First-principles data

HfZrSiGeO8 [I-4m2] was studied in GGA-PBEsol (remark: doubtful: it includes the strain energy of another functional's geometry), where its energy of mixing from HfZrSi2O8 and HfZrGe2O8 in the I-4m2 structure equals 6.108 meV/atom.

Fe substituting for Ti in SrTiO3 [P4mm] (under -0.8% of biaxial strain in the (001) plane, 12.5% Fe) was studied in HSE, where its calculated gap between filled and empty levels equals 0.000 eV, its net spin moment of the cell equals 2 μB and its largest spin moment on one atom equals 1.707 μB.

Within DFT-LDA, fluorine at the oxygen position in soda niter (NaNO<sub>3</sub>) (8.33% F doping) is found to have a net spin moment of the cell of 1 μB and a largest spin moment on one atom of 0.462 μB.

Zr<sub>3</sub>Te<sub>2</sub>S [R32] was studied in GGA-PBE, where its lattice constant a equals 6.402 Å, its lattice constant c equals 11.27 Å, its density equals 6.983 g/cm³, its mean distance to the nearest neighbour equals 2.816 Å and its shortest distance between two atoms equals 2.795 Å.

Within r²SCAN, the (110) surface of FeCoNi2 [Pmm2] (6.1 Å film) is found to have a density of states within about 0.2 eV of the Fermi level of 0.897 states/eV per atom, a spin polarisation near the Fermi level of -66.64 % and a largest spin moment on one atom of 3.117 μB.

Within GGA-PBEsol, PdNiGaAl [P4mm] is found to have a volume of 13.0 Å³/atom.

A neutral magnesium monovacancy (site 1 of 3) in magnesium cadmium zinc oxide (Mg<sub>6</sub>CdZnO<sub>8</sub>) [P4/mmm] (32-atom supercell, elemental reference states) was studied in PET-OMat-S (machine-learned potential), where its defect formation energy equals 6.95 eV.

Within MS2, hafnium tantalum carbide (Hf<sub>6</sub>TaC<sub>7</sub>) [C2/m] (remark: doubtful: it includes the strain energy of another functional's geometry) is found to have an energy of formation of -0.94 eV/atom.

The (110) face of GeAlAsSe [P4/mmm] (film thickness 16.4 Å) was studied in GGA-PBE, where its mean distance to the nearest neighbour equals 2.619 Å, its distance between the film's outermost nuclei equals 13.94 Å and its shortest distance between two atoms equals 2.526 Å.

Within GGA-PBE, B2 TiCo [Pm-3m] (remark: doubtful) is found to have a volume of 13.1 Å³/atom.

Within r²SCAN+rVV10, a neutral aluminum monovacancy in bismuth iron aluminum oxide (BiFe<sub>2</sub>AlO<sub>6</sub>) [R3] (40 atoms per supercell) is found to have a net spin moment of the cell of 3 μB and a largest spin moment on one atom of 3.782 μB.

Within DFT-LDA, the (10-10) face of HfN (hafnium(III) nitride) [P6<sub>3</sub>/mmc] (film thickness 8.1 Å) is found to have a calculated band gap of 0.00 eV. Measurements on bulk HfN (Fm-3m) find a band gap of 0 eV (a metal, no gap).

The (110) face of coloradoite (mercury(II) telluride) (film thickness 4.7 Å) was studied in GGA-PBEsol, where its ionization energy equals 5.13 eV. As measured, HgTe (F-43m) has an ionisation energy of 5.5 eV (photoelectric threshold).

RuRh<sub>2</sub> intermetallic [P-3m1] was studied in GGA-PBEsol, where its lattice constant a equals 2.666 Å, its lattice constant c equals 6.550 Å, its density equals 12.64 g/cm³, its mean distance to the nearest neighbour equals 2.646 Å and its mean distance from Rh to its 12 nearest neighbours equals 2.675 Å.

A two-dimensional structure of Bi<sub>3</sub>SbTeSe<sub>5</sub> was studied in DFT-LDA, where its energy of formation equals -0.20 eV/atom.

Within revTPSS, Cs2TeSe2 [Cmc21] (remark: doubtful: it includes the strain energy of another functional's geometry) is found to have an energy of mixing from Cs2Te3 and Cs2Se3 in the Cc structure of -52.34 meV/atom.

Si (elemental silicon) was studied in r²SCAN, where its bulk modulus equals 97 GPa. Measurements on Si (Fd-3m) find a bulk modulus of 98 GPa (isothermal).

Neutral interstitial hydrogen in AlB2-type titanium diboride (24-atom simulation cell, Ti-rich chemical potentials) was studied in GGA-PBE, where its defect formation energy equals 1.50 eV.

Within revPBE, a neutral hafnium antisite on the tin site in hafnium tin oxide (HfSnO<sub>4</sub>) [Cmmm] (24-atom supercell, elemental reference states) (remark: doubtful: it includes the strain energy of another functional's geometry) is found to have a defect formation energy of -5.26 eV.

Within HSEsol, CdSc2S4 [I-4] is found to have a calculated widest gap near the Fermi level of 3.392 eV and a calculated gap between filled and empty levels of 3.392 eV. Measurements on CdSc2S4 (spinel, Fd-3m) find a band gap of 2.3 eV.

Within GGA-PBEsol, a neutral In vacancy in Ca4In2N [I41/amd] (28-atom cell) is found to have a mean outward shift of the defect site's first shell of neighbours of 0.039 Å and a largest shift of a host atom of 0.117 Å.

Within MACE-MPA-0+D3(BJ) (machine-learned potential), YInGa<sub>2</sub>Al<sub>2</sub>N<sub>6</sub> [P1] is found to have an elastic Debye temperature of 527.9 K.

Within GGA-PBE, the (11-20) surface of CdZnO2 [R3m] (3.4 Å film) is found to have an ionization energy of 5.54 eV.

A two-dimensional structure of MoTeSe was studied in GGA-PBEsol, where its ionization energy equals 5.07 eV.